First-principles data

| formula | symmetry | system | theory | remark | volume [Å³ per atom] | experiment |
|---|---|---|---|---|---|---|
| Pt2Cu5Ag | #139 | - | HSE12 | - | 13.5 | - |
| Hg6Se5Te | #156 | - | r2SCAN+rVV10 | - | 30.0 | - |
| RbAu3Se2 | #164 | - | PBEsol+D3(BJ) | doubtful: it relaxed to a cell whose proportions differ from the given one's by over 8% | 25.2 | volume = 28.17 Å³/atom (diffraction) |
| IrPt4 | #87 | - | MACE-MPA-0 (machine-learned potential) | - | 15.3 | - |
| vacancy-ordered double perovskite Cs2SnBr6 | Fm-3m | - | GGA-PBEsol | - | 35.1 | - |
| Fe2Cu3 | I4/mmm | - | MACE-MPA-0 (machine-learned potential) | - | 12.0 | - |
| FeSb2 | I4/mcm | - | HSE | doubtful | 21.2 | FeSb2 (Pnnm): volume = 20.32 Å³/atom (diffraction) |
| Zn2Mg2SeTe3 | #160 | - | PET-MAD-S 1.6 (machine-learned potential) | - | 29.2 | - |
| Sn3TeSe5 | R3 | -0.75% biaxial strain in the (0001) plane | r2SCAN+rVV10+SOC | - | 27.3 | - |
| arsenopyrite iron arsenic sulfide | - | - | GGA-PBEsol | - | 13.9 | volume = 14.62 Å³/atom (diffraction) |
| GeSiC2 | R3m | at 20 GPa | r²SCAN | - | 10.6 | - |
| TiNiCu | #107 | - | r2SCAN-L | - | 12.8 | - |
| Sr2HfSnO6 | #12 | - | r2SCAN+D3(BJ)-ATM | - | 13.4 | - |
| cesium sulfide (Cs2S) | #225 | - | HSE | - | 45.5 | Cs2S (Pnma): volume = 39.93 Å³/atom (diffraction) |
| PbFCl-type lanthanum fluorosulfide | - | - | PET-MAD-S 1.6 (machine-learned potential) | - | 19.1 | volume = 18.96 Å³/atom (diffraction) |
| SrCdIn | #44 | - | vdW-DF-cx | - | 28.3 | - |
| Mg4RhCu | #97 | - | HSEsol | - | 17.8 | - |
| SrCoIn2 | #63 | - | DFT-LDA | - | 21.4 | - |
| aluminum (Al) | - | -1.2% uniaxial deformation along [111] | LAK | - | 15.7 | unstrained Al (Fm-3m): volume = 16.60 Å³/atom (diffraction) |
| Ti2Mo2Ru | I4/mmm | - | GGA-PBEsol | - | 14.8 | - |
| CsO | Cmce | +2.25% uniaxial strain along [010] | GAM | - | 28.5 | unstrained CsO (Immm): volume = 26.11 Å³/atom (diffraction) |
| InGa2Sn | #225 | - | r²SCAN | - | 22.8 | - |
| MgLa2N2 | Fmmm | - | GGA-PBEsol | - | 18.9 | - |
| Ti6N | P-31m | - | r2SCAN-L | - | 15.4 | - |